{"compound": "Fe2S3", "space_group": "R-3c", "system": "+1.6% biaxial strain in the (0001) plane", "method": "DFT (PBE)", "strain along the (0001) plane normal [%]": -1.341}
{"compound": "body-centered tetragonal In", "system": "under 8 GPa", "method": "DFT (PBE)", "bulk resistivity × MFP, basal plane [10⁻¹⁶ Ω m²]": 6.754, "c-axis resistivity–mean free path product [10⁻¹⁶ Ω m²]": 6.122}
{"compound": "Al3BGa2P6", "space_group": "P3m1", "method": "PET-OMAD-S (machine-learned potential)", "elastic constant C44 [GPa]": 38.46, "νH": 0.282, "hardness (Vickers, empirical estimate) [GPa]": 6.694, "isotropic aggregate VP [km/s]": 6.900, "S-wave velocity of the polycrystalline material [km/s]": 3.804, "Debye temperature from elastic wave velocities [K]": 474.4}
{"compound": "SnSSe", "system": "sheet, +2.4% biaxial strain in its plane", "method": "DFT (PBEsol)", "strain energy Es [meV/atom]": 11.45, "average in-plane stress (tensile positive) [N/m]": 1.841}
{"compound": "Cu2S3Sn", "space_group": "Cm", "system": "ε_[100] = -2%, uniaxial", "method": "r2SCAN meta-GGA", "theoretical E_gap [eV]": 0.00}
{"compound": "IIn", "space_group": "Cmcm", "method": "r2SCAN meta-GGA", "a-axis length [Å]": 4.880, "cell parameter along the b axis [Å]": 12.89, "unit-cell parameter c [Å]": 4.817, "theoretical density [g/cm3]": 5.300, "⟨dNN⟩ [Å]": 3.222, "minimum first-shell distance around I [Å]": 3.222, "experimental value": "a = 4.763, b = 12.781, c = 4.909 Å (diffraction, on the paper's own axes), density = 5.32 g/cm³ (orthorhombic, 298 K)"}
{"compound": "Fe2Ni3", "space_group": "P-3m1", "method": "EAM (force field)", "V/N [Å³/atom]": 10.9}
{"compound": "Si2N2O", "space_group": "Cmc21", "system": "-2% biaxial strain in the (010) plane", "method": "DFT (PBE)", "theoretical Eg (direct) [eV]": 5.413}